Computed values

formula  symmetry  system  experiment  method  remark  result
kesterite-type Cu2ZnGeTe4  -  Ge_Zn (q = 0), under +0.8% of biaxial strain in the (001) plane, 40-atom cell  -  PBEsol+D3(BJ)  doubtful: the moment doesn't fit the electron count, so bands are partly filled on this k-mesh  net spin magnetic moment per cell 0.557 μB; largest atomic spin magnetic moment 0.042 μB
CaGe2  P63mc  Zn_Ge (site 2 of 2), 1 in 16  -  PBE  -  mean density of states in a window of roughly ±0.4 eV centred on E_F 0.131 states/eV per atom
LiInO2  R-3m  (11-20) surface, 6.4 Å film  LiInO2 (I41/amd): optical gap = 4.0 eV (from a Tauc plot, at an unstated temperature, by diffuse reflectance, on a powder)  PBE0@PBE  -  calculated band gap 3.84 eV
RhCo  R-3m  (11-20) facet, 7.9 Å film  -  PBE  -  surface formation energy 2.20 J m-2
WSTe  P63mc  free-standing 2D crystal, 2 layers  -  MACE-MPA-0+D3(BJ) (machine-learned potential)  -  cleavage energy E_cl 0.71 J m-2
Nb2Mo3  I4/mmm  (110) surface, 6.7 Å film  -  rev-vdW-DF2  doubtful: it includes the strain energy of another functional's geometry  surface formation energy 2.99 J m-2
B2CTe  R3m  -  -  rev-vdW-DF2  -  volume 12.5 Å³ per atom
PdSi  P213  -  -  PBEsol+SOC  -  mean density of states in a window of roughly ±0.4 eV centred on E_F 0.380 states/eV per atom
ordered Hf0.5Zr0.5O2  Cmmm  (010) facet, 6.9 Å film  -  WC  -  calculated direct band gap 3.517 eV
ordered Sn0.25Si0.75  P-6m2  -  -  PBE  doubtful: the k-mesh, or the interpolation on it, may be too coarse  mean density of states in a window of roughly ±0.4 eV centred on E_F 0.094 states/eV per atom
Bi2Te3  -  P substituting for Te (6-fold site) in a sheet, 1 in 21  -  PBE  -  substitutional energy 1.68 eV
ordered Ta0.25Nb0.75N  P-6m2  Hf_Nb (site 2 of 2), 1 in 12  -  PBE  -  length of lattice vector a 2.965 Å; c-axis lattice parameter 11.55 Å; avg. dopant–NN distance (6 neighbors) 2.262 Å; relative change in volume per atom 0.510 %
CoNiGe2  Pmn21  (010) facet, 5.3 Å film  -  PBE  -  mean density of states in a window of roughly ±0.2 eV centred on E_F 1.067 states/eV per atom
Ni3Cu3Sn2  P-6m2  -  -  PET-OMat-S (machine-learned potential)  -  E_form -0.09 eV atom⁻¹
PbF2  -  thin film exposing the (001) face, about 8 Å thick  -  HSE06  -  calculated band gap 5.69 eV
GaAlO3  R-3  (0001) facet, 17.9 Å film  -  PBE  -  ionization potential (IP) 6.54 eV
Ga4GeS8  C2/m  -  -  PBEsol  doubtful: it relaxed to a cell whose proportions differ from the given one's by over 8%  calculated direct band gap 0.770 eV
InSn3  I4/mmm  -  -  PET-OMAD-S (machine-learned potential)  -  E_form -0.01 eV atom⁻¹
SnSiO4  I-4  (100) surface, 5.3 Å film  -  PBEsol  doubtful  smallest interatomic separation 1.667 Å
wurtzite GaP  P63mc  (11-20) surface, 9.6 Å film  GaP (F-43m): electron affinity = 4 eV (300 K)  rSCAN  -  EA 3.91 eV
Sb2STe2  P21/m  -  -  PBE  -  volume 33.0 Å³ per atom
ordered Cs0.5Rb0.5O  Imm2  -  -  PBEsol  -  average electron effective mass 0.60 m₀
V3Ga  Cmmm  (010) facet, 6.2 Å film  -  RPBE+SOC  -  mean density of states in a window of roughly ±0.2 eV centred on E_F 1.217 states/eV per atom
Ga2NP  P3m1  (11-20) facet, 3.5 Å film  -  r²SCAN  -  EA 3.11 eV